{"formula": "In1 Pd1 Pt1 Y1", "sg": "#164", "case": "neutral yttrium-on-indium antisite (next to 6 Pd), 32-site supercell", "xc": "HSE", "density of states within about 0.4 eV of the Fermi level [states/eV per atom]": 0.437}
{"formula": "(1 0 0) Cu1 Ti1 Zr1 surface", "sg": "#129", "case": "4.6 Å thin film", "xc": "DFT-LDA", "work function [eV]": 3.8}
{"formula": "(0 0 1) Sb1 Se8 V4 surface", "sg": "#216", "case": "15.3 Å thin film", "xc": "GGA-PBEsol", "density of states within about 0.2 eV of the Fermi level [states/eV per atom]": 0.539, "spin polarisation near the Fermi level [%]": -28.70, "largest spin moment on one atom [μB]": 1.009}
{"formula": "N3 P1 Zn2", "sg": "#36", "xc": "HSE", "calculated band gap [eV]": 4.2, "expt.": "band gap = 3.8 eV (powder, 295 K, diffuse reflectance)"}
{"formula": "AgTeF6", "sg": "Fm-3m", "case": "neutral Ag vacancy, 32-atom cell", "xc": "r²SCAN", "density of states within about 0.4 eV of the Fermi level [states/eV per atom]": 0.195}
{"formula": "Hf1 Ta3 V8", "sg": "#156", "case": "bismuth atom occupying a tantalum lattice site (next to 4 Ta and 12 V), 16.7% Bi substitution", "xc": "GGA-PBEsol", "density of states within about 0.4 eV of the Fermi level [states/eV per atom]": 1.167}
{"formula": "Hf3 S2 Se3 Ta1 Te3", "sg": "#6", "xc": "DFT-LDA", "density of states within about 0.4 eV of the Fermi level [states/eV per atom]": 0.383}
{"formula": "(1 0 0) Ca1 Ga4 Ti2 surface", "sg": "#139", "case": "10.2 Å thin film", "xc": "DFT-LDA", "remark": "doubtful: it includes the strain energy of another functional's geometry", "surface energy [J/m²]": 1.7}
{"formula": "(1 0 0) O1 P1 Rh1 Y1 surface", "sg": "#129", "case": "7.8 Å thin film", "xc": "GGA-PBEsol", "work function [eV]": 4.1}
{"formula": "SrFeO2Cl", "sg": "C2/m", "case": "(100) surface, 9.5 Å film", "xc": "r²SCAN", "remark": "not the ground state", "calculated band gap [eV]": 0.3}
{"formula": "Fe1 Na2 O4 Tl1", "sg": "#10", "xc": "optPBE-vdW", "largest spin moment on one atom [μB]": 3.873}
{"formula": "(1 0 1) Hg2 S4 Si1 surface", "sg": "#121", "case": "5.0 Å thin film", "xc": "HSE", "electron affinity [eV]": 3.7}
{"formula": "(1 1 0) Mo3 Ti5 surface", "sg": "#123", "case": "9.0 Å thin film", "xc": "EAM (force field)", "surface energy [J/m²]": 1.6}
{"formula": "Br4 Fe1 Mn1", "sg": "#166", "case": "tellurium atom occupying a bromine lattice site (next to 3 Mn), 1 out of 16", "xc": "DFT-LDA", "remark": "doubtful: it includes the strain energy of another functional's geometry", "substitution energy [eV]": 2.3}
{"formula": "Sr3Zn3Al", "sg": "P-1", "xc": "HSE", "density of states within about 0.4 eV of the Fermi level [states/eV per atom]": 0.569}
{"formula": "Ba4SnTe3S12", "sg": "Pm", "xc": "GGA-PBEsol", "volume [Å³ per atom]": 26}